Simulation summary

According to PBE0@PBE, sodium yttrium oxide (NaYO2) (space group R-3m) has a theoretical lowest direct bandgap of 6.596 eV. At the PBE0 level, AlInScN3 (space group Cm) (biaxially strained by -3.6% in the (001) plane) shows a theoretical lowest direct bandgap of 3.936 eV. At the HSE06@PBE level, ordered Sn0.25Ge0.75O2 (space group Pmmm) shows a theoretical lowest direct bandgap of 2.456 eV. At the GGA-PBEsol level, perite BiPbO2Cl (biaxially strained by -3% in the (100) plane) shows a theoretical lowest direct bandgap of 1.843 eV. When BiPbO2Cl (Cmcm) is measured, the optical gap is 2.45 eV (at an unstated temperature, by diffuse reflectance, on a powder). At the r2SCAN0 level, PbSi3C4 (space group P3m1) (uniaxial strain ∥ [11-20]: +0.75%) shows a theoretical lowest direct bandgap of 2.743 eV. According to HSE06@PBE, lithium gallium oxide (LiGaO2) (space group Pna21) has a theoretical lowest direct bandgap of 5.025 eV. As measured, it has a band gap of 5.6 eV (orthorhombic). At the PBE+D4 level, ordered AlP0.5As0.5 (space group P3m1) shows a theoretical lowest direct bandgap of 2.194 eV. According to GGA-PBEsol, Ca3PSb (space group Pmm2) (biaxially strained by -2.25% in the (010) plane) (remark: doubtful: the gap is so narrow that the bands may be crossed or inverted) has a theoretical lowest direct bandgap of 0.119 eV.